Calculated properties

| formula | symmetry | case | functional | remark | result | experiment |
|---|---|---|---|---|---|---|
| ThCaI4Br2 | C2, no. 5 | - | r2SCAN+D4 | doubtful | electron effective mass 1.86 electron masses | - |
| InGeGaTe3 | I4mm | -1% biaxial strain in the (100) plane | r2SCAN+SOC | - | theoretical band gap 0.0 eV | - |
| CdS | R3m | - | DD-RSH-CAM | - | theoretical band gap 2.7 eV | CdS (P63mc): band gap 2.42 eV |
| NiPt2Co | P2/m, no. 10 | biaxial ε∥ = +1.2%, (001) plane | SevenNet-l3i5 (machine-learned potential) | - | volume 14 Å³ per atom | - |
| Mg2SiO4 | I-42d, no. 122 | - | PBEsol | - | volume 11 Å³ per atom | Mg2SiO4 (Pnma): volume 10.37 Å³/atom (295 K, diffraction) |
| SnPdSe2 | R-3m, no. 166 | - | PBEsol | - | elastic constant C13 71.28 GPa; elastic constant C33 100.2 GPa; elastic constant C44 50.16 GPa; Drude plasma energy (mean over directions) 6.452 eV; Drude plasma energy (in the basal plane) 6.375 eV; Drude plasma energy (along c) 6.601 eV | - |
| ordered In0.375Ga0.625Se0.625S0.375 | P3m1, no. 156 | - | MACE-MPA-0+D3(BJ) (machine-learned potential) | - | formation energy -0.6 eV per atom | - |
| Au5Pt3 | R-3m, no. 166 | - | r2SCAN | doubtful: two programs disagree under PBEsol | volume 17 Å³ per atom | - |